HSE gives SnRh₂Ba (R3̄m) (+1.5% uniaxial strain along [0001], other dimensions held) a density of states within about 0.2 eV of the Fermi energy of 0.417 states/eV per atom, a Fermi velocity averaged over the Fermi surface of 5.812 10⁵ m/s, a strain energy of 1.515 meV/atom and a uniaxial stress σ (positive in tension) of 1.184 GPa.

DFT-LDA predicts that TaZrTiSe₆ (P3m1) (-0.75% biaxial strain in the (0001) plane) has a density of states within about 0.2 eV of the Fermi energy of 0.414 states/eV per atom, a strain energy of 1.206 meV/atom and an average in-plane stress (σ_xx + σ_yy)/2 (tensile > 0) of -1.105 GPa.

r²SCAN predicts that CaCsP (P4/nmm) (+1% biaxial strain in the (001) plane) has a lattice constant a of 5.134 angstrom, a cell parameter along the c axis of 8.034 angstrom, a ρ_calc of 3.199 g cm⁻³, a mean NN distance of 3.158 angstrom, a shortest P–neighbor distance in the first coordination shell of 2.907 angstrom and a maximum distance from P to its first-shell neighbors of 2.907 angstrom.

vdW-DF predicts that dimanganese nitride (P6₃/mmc) (+3.6% biaxial strain in the (0001) plane) has a cell volume per atom of 9.6 Å³ per atom.

HSE gives BeCd₂MgSe₄ (Pm) (on the lattice of MgCd2BeS4) a theoretical min. direct gap of 2.705 eV.

r²SCAN predicts that In2Ga3P4Sb (R3m) (+0.8% biaxial strain in the (0001) plane) (remark: without LO-TO splitting) has a maximum zone-center phonon frequency (no LO-TO splitting) of 364 1/cm.

DFT-LDA gives LaCu2Ga2 (I4/mmm) a formation energy per atom of -0.44 eV/atom.

HSE predicts that Nb2MoAl (P42/mmc) (on the lattice of V2MoAl) has a theoretical electronic band gap of 0.00 eV.

r²SCAN predicts that Na₂KSbS₂Se₂ (Fmm2) has an average electron effective mass of 0.94 m_e.

HSE03 predicts that TiRh3 (Pm-3m) (+3% uniaxial strain along [111], other dimensions held) (remark: without LO-TO splitting) has a maximum zone-center phonon frequency (no LO-TO splitting) of 235 1/cm.

DFT-LDA predicts that Ru₃Nb (P6₃/mmc) has a cell volume per atom of 14.1 Å³ per atom.

GGA-PBEsol predicts that Cd₂CsBO₃BrCl (R3) has an orientationally averaged effective hole mass (harmonic average) of 2.119 m_e, a polycrystalline shear modulus in the Voigt-Reuss-Hill approximation of 7.81 GPa, a modulus of elasticity (Hill average) of 21.21 GPa, an elastic tensor component C11 of 56.63 GPa and an elastic tensor component C12 of 25.36 GPa.

r2SCAN+D3(BJ) predicts that MoTiSSe₃ (P3m1) (+1.6% biaxial strain in the (0001) plane) has a cell volume per atom of 21.0 Å³ per atom.

r2SCAN+rVV10 gives FeCrTa₂ (Fm3̄m) (+1% biaxial strain in the (001) plane) a density of states within about 0.2 eV of the Fermi energy of 0.303 states/eV per atom, a Fermi velocity averaged over the Fermi surface of 3.984 10⁵ m/s, a strain energy of 4.749 meV/atom and an average in-plane stress (σ_xx + σ_yy)/2 (tensile > 0) of 5.329 GPa.

OFR2 predicts that CuCo₂Nb (P4/mmm) has a density of states within about 0.2 eV of the Fermi energy of 0.212 states/eV per atom and a Fermi velocity averaged over the Fermi surface of 3.997 10⁵ m/s.

GAM gives Cr₆O (P3̄1m) a density of states within about 0.2 eV of the Fermi energy of 1.210 states/eV per atom.

GGA-PBEsol predicts that SnNi₃Ca₂ (R3̄m) has an electrical resistivity at 300 K of 23.4 uOhm cm.

SCAN predicts that HgGeS (P3m1) has a theoretical electronic band gap of 0.76 eV.

PET-MAD-S 1.6 (machine-learned potential) gives CuBaGe (P6₃/mmc) (remark: without LO-TO splitting) a maximum zone-center phonon frequency (no LO-TO splitting) of 175 1/cm.

HSE gives Al₂BaSi₂ (I4/mmm) (remark: doubtful: it includes the strain energy of another functional's geometry) a formation energy per atom of -0.31 eV/atom.

HSE gives Pd₂Ta₅ (I4/mmm) (+2.4% biaxial strain in the (001) plane, other dimensions held) a density of states within about 0.2 eV of the Fermi energy of 0.732 states/eV per atom, a strain energy of 28.19 meV/atom and an average in-plane stress (σ_xx + σ_yy)/2 (tensile > 0) of 10.22 GPa.

GGA-PBEsol predicts that LaMg₄Ba (F4̄3m) has a density of states within about 0.2 eV of the Fermi energy of 0.962 states/eV per atom, a polycrystalline shear modulus in the Voigt-Reuss-Hill approximation of 15.82 GPa, a modulus of elasticity (Hill average) of 40.34 GPa, an elastic tensor component C11 of 50.14 GPa, an elastic tensor component C12 of 19.72 GPa and an elastic tensor component C44 of 16.25 GPa.

r²SCAN predicts that monoclinic CaGe₂O₅ (-2% uniaxial strain along [010]) has a cell volume per atom of 11.3 Å³ per atom. Experiment gives unstrained CaGe2O5 (P1) a volume of 11.28 Å³/atom (diffraction).

PET-OMat-S (machine-learned potential) gives TaIrNi (P63/mmc) a cell volume per atom of 14.3 Å³ per atom.